LiNbO3-type magnesium metatitanate by PBE -> total (electronic + ionic) dielectric constant 23.1; vs expt.: MgTiO3 (R-3): static permittivity = 17 (ceramic, at 5 GHz)
cubic Zr₅SiN₈ (F4̄3m) by PBEsol (remark: doubtful) -> total (electronic + ionic) dielectric constant 158.5
omeiite (OsAs₂) (Pnnm) by PBE (remark: doubtful) -> total (electronic + ionic) dielectric constant 34.6
rutile MgF2 (P42/mnm), -3% uniaxial strain along [100] by PBEsol -> total (electronic + ionic) dielectric constant 5.3; vs expt.: MgF2 (P42/mnm): static permittivity = 5.29 (at 300 K, by the two-fluid substitution method, on a polycrystal)
trigonal LaYO₃ (lanthanum yttrium oxide) (P3m1), +2.4% (0001) biaxial strain by PBE -> total (electronic + ionic) dielectric constant 27.6; vs expt.: LaYO3 (Pnma): static permittivity = 29 (film, La2O3 and Y2O3 combined 1:1)
orthorhombic Ga₄P₃As (Amm2) by PBE (remark: doubtful) -> total (electronic + ionic) dielectric constant 13.6
4H-zinc sulphide (P6₃mc), under +3% shear between [112̄0] and [11̄00] by PBEsol -> total (electronic + ionic) dielectric constant 8.9; vs expt.: unstrained ZnS (F-43m): static permittivity = 8.9 (300 K, oscillator fit to infrared reflectivity)
hexagonal GaAs (gallium(III) arsenide) (P6₃mc), at the lattice parameters of GaP by PBEsol (remark: doubtful) -> total (electronic + ionic) dielectric constant 12.8; vs expt.: unstrained GaAs (F-43m): static permittivity = 12.9 (at 10 GHz)
triclinic AsNbO₄ (P1̄) by r2SCAN -> total (electronic + ionic) dielectric constant 19.0
orthorhombic HfSnO₄ (Cmmm), +1% [100] uniaxial strain by PBE -> total (electronic + ionic) dielectric constant 18.2
rhombohedral Al₂PAs (R3m), +3.6% (0001) biaxial strain by PBEsol -> total (electronic + ionic) dielectric constant 11.6
Mg3ZnO4 (Imm2), +2% uniaxial strain along [100], other dimensions held by PBE -> total (electronic + ionic) dielectric constant 9.9